According to r²SCAN, Co2Pd2BiSbAs2 in Pmm2 (2 + 2 superlattice) has a V/N of 17.6 Å^3/atom.
At the revPBE level, SrTiO3 in P4mm shows a V/N of 12.5 Å^3/atom. As measured, SrTiO3 (Pm-3m) has a volume of 11.91 Å³/atom (diffraction).
According to MACE-MPA-0 (machine-learned potential), Li2Al2P2IBr in P3m1 (1 + 1 superlattice) has a V/N of 26.3 Å^3/atom.
According to GGA-PBEsol, orthorhombic PtSi in Pnma has a V/N of 14.9 Å^3/atom. Experiment gives it a volume of 14.79 Å³/atom (diffraction).
According to GGA-PBE, hexagonal InGaO3 has a V/N of 12.2 Å^3/atom. In the lab, it shows a volume of 11.42 Å³/atom (diffraction).
At the r²SCAN level, AgTaO3 in R-3c shows a V/N of 12.2 Å^3/atom. In the lab, AgTaO3 (R3c) shows a volume of 12.10 Å³/atom (diffraction).
At the GGA-PBEsol level, rhombohedral AlGaCO in R3m (4:4 superlattice) shows a V/N of 11.9 Å^3/atom.
According to GGA-PBEsol, tetragonal Pt in I4/mmm has a V/N of 15.2 Å^3/atom. Experimentally, Pt (Fm-3m) has a volume of 15.09 Å³/atom (diffraction).
At the GGA-PBE level, NiAgCu2Al2 in P4mm (1 + 1 superlattice) shows a V/N of 13.5 Å^3/atom.
According to LDA, Hf2CN in P4/mmm (1 + 1 superlattice) has a V/N of 11.6 Å^3/atom.
According to PET-OMAD-S (machine-learned potential), cubic Mg3Sb2P4 in P-43m has a V/N of 25.0 Å^3/atom.
According to GGA-PBEsol, MoWO6 in P4mm (1 + 1 superlattice) has a V/N of 13.9 Å^3/atom.